First-principles data

Rb2(IO3)(NO3) (Pc) / HSE06 hybrid DFT / calculated VBM–CBM gap 4.34 eV
Cs2HgS2 (Ibam) / HSE06 hybrid DFT / calculated VBM–CBM gap 2.79 eV
NiGeS (Cc) / HSE06 hybrid DFT / calculated VBM–CBM gap 1.68 eV
CuGaTe2 (Pna2_1) / r2SCAN+rVV10 / calculated VBM–CBM gap 0.87 eV; vs lab value: CuGaTe2 (I-42d): band gap = 1.2 eV